SevenNet-0 (machine-learned potential) predicts that CdF4Rb2 (I4/mmm, tetragonal) ((001) plane strained biaxially by -0.8%) has a mean atomic volume of 20.3 Å³/atom.
TM gives O5PbSr4 (I4, tetragonal) a mean atomic volume of 17.4 Å³/atom.
DFT-LDA predicts that AuCuIn2Te4 (I-4, tetragonal) has a highest zone-center phonon frequency of the computed cell of 188.2 cm-1 and an energy of mixing ΔE_mix (reference states: AuInTe2 and CuInTe2, both in space group I-42d) of 0.890 meV atom⁻¹.
PET-OMat-S (machine-learned potential) predicts that AgIr7 (P4/mmm, tetragonal) ((110) plane strained biaxially by -0.5%) has a total energy per atom referenced to zero strain of 1.046 meV atom⁻¹ and an average of the two in-plane principal stresses (tension taken as positive) of -2.281 GPa.
HSE predicts that ordered In0.25Ga0.5Al0.25P (P-42m, tetragonal) has a D_calc of 3.881 g/cm3, an average nearest-neighbor distance of 2.398 angstrom, a lattice parameter a of 5.570 angstrom, a c-axis length of 5.587 angstrom and an average distance from the P site to its 4 nearest neighbors of 2.416 angstrom.
r²SCAN predicts that Ce2O2Se (P-3m1) has a density of states within about 0.2 eV of the Fermi energy of 0.784 states/eV per atom, an electron spin polarization in an energy window around EF of 99.93 % and a largest local magnetic moment (spin contribution) of 0.855 μB.
DFT-LDA predicts that SbTe5 (P2/m, monoclinic) ((001) plane strained biaxially by +1%) (remark: without LO-TO splitting) has a maximum zone-center phonon frequency (no LO-TO splitting) of 143 cm-1.
DFT-LDA gives SnPbHgO2Cl2 (Cm) an effective mass of electrons of 0.56 m_0.
PET-OMat-S (machine-learned potential) gives CdGeRb2Se4 (I-42m, tetragonal) a shear modulus (VRH average) of 8.21 GPa, an E_Hill of 21.30 GPa, a single-crystal elastic constant C11 of 29.25 GPa, a single-crystal elastic constant C12 of 9.43 GPa, a single-crystal elastic constant C13 of 6.41 GPa and a single-crystal elastic constant C33 of 61.21 GPa.
HSE12s gives ZrIr2Ni (P4/mmm) a B0 of 261 GPa.
GGA-PBEsol predicts that AuNiSbSn (P3m1, trigonal) has a bulk resistivity at room temperature of 11.8 μΩ·cm.
HSE predicts that In2Al2NP3 (Pmm2) (+3% uniaxial strain along [010]) has a calculated E_gap of 0.82 eV.
HISS gives Ag2GaSr (R-3m, rhombohedral) a mean atomic volume of 25.1 Å³/atom.
GGA-PBEsol gives Ge4TiW (F222, orthorhombic) a formation energy from the elements of -0.23 eV atom⁻¹.
r²SCAN predicts that β1-AlCu3 (uniaxially strained by +2% along [001], zero transverse strain) has a density of states within about 0.2 eV of the Fermi energy of 0.258 states/eV per atom, an avg. Fermi velocity vF of 12.20 10⁵ m/s, a total energy per atom referenced to zero strain of 2.838 meV atom⁻¹ and a longitudinal stress in uniaxial tension (+) or compression (−) of 3.329 GPa.
PET-OMat-S (machine-learned potential) predicts that Hf2CN (Pmma) has a formation energy from the elements of -1.31 eV atom⁻¹.
MACE-MPA-0 (machine-learned potential) gives AgInPdPt (Pmmm, orthorhombic) a lowest q = 0 optical phonon frequency ν_opt (minus sign if imaginary) of 79.59 cm-1.
GGA-PBEsol gives LuNSc2 (R-3m, rhombohedral) a B0 of 78 GPa.
HSE gives AgNi (Pm-3m, cubic) a mean atomic volume of 14.0 Å³/atom.
GGA-PBEsol gives FeZnSn2O6 (R3) a magnetization M of 0.41 μ_B/atom.
r²SCAN predicts that YGa4N5 (I4/m) (remark: without LO-TO splitting) has a maximum zone-center phonon frequency (no LO-TO splitting) of 693 cm-1.
PET-OMat-S+D3(BJ) (machine-learned potential) predicts that ZrSe2 (R-3m) (-1.5% biaxial strain in the (0001) plane) has a mean atomic volume of 24.5 Å³/atom.
MS1 predicts that Cl2CuK (I-42d, tetragonal) ((001) plane strained biaxially by +1.5%) has a mean atomic volume of 24.9 Å³/atom.
MACE-MPA-0 (machine-learned potential) gives In2CuGa3O6 (C2/m) (+1.5% biaxial strain in the (001) plane) (remark: without LO-TO splitting) a maximum zone-center phonon frequency (no LO-TO splitting) of 575 cm-1.
rVV10 gives Cl6Pb2Sn (R-3m, rhombohedral) a hole conductivity effective mass (directional harmonic mean) of 1.958 m_0, a shear modulus (VRH average) of 8.18 GPa, an E_Hill of 21.70 GPa, a single-crystal elastic constant C11 of 41.72 GPa and a single-crystal elastic constant C12 of 18.67 GPa.
r²SCAN predicts that hexagonal tricobalt nitride (remark: doubtful) has a lowest q = 0 optical phonon frequency ν_opt (minus sign if imaginary) of -669.9 cm-1.
r²SCAN predicts that MoO4Sn (P213, cubic) ((001) biaxial strain, ε∥ = +3%, ε⊥ = 0) (remark: without LO-TO splitting) has a maximum zone-center phonon frequency (no LO-TO splitting) of 936 cm-1. As measured, MoO4Sn (P213) has a highest zone-centre phonon of 911 cm⁻¹ (nanostructure, Raman).
PET-OMat-S (machine-learned potential) gives ordered Ba0.25Sr0.5Ca0.25Se0.75S0.25 (Pm, monoclinic) a mean atomic volume of 30.9 Å³/atom.
HSE gives As2BaMn2O (P4/mmm, tetragonal) a largest local magnetic moment (spin contribution) of 4.116 μB.
HSE predicts that NiAuBi3 (P21/m) has a B0 of 50 GPa.
HSEsol predicts that ordered CuIn0.5Ga0.5Te2 (I-4, tetragonal) (P = 8 GPa) has a calculated direct gap Eg,dir of 1.721 eV. As measured, CuIn0.5Ga0.5Te2 (alloy, I-42d) has a band gap of 1.27 eV (film, optical absorption).
PET-MAD-S 1.6 (machine-learned potential) gives Rb2PtF4Cl2 (I4/mmm) a formation energy from the elements of -2.09 eV atom⁻¹.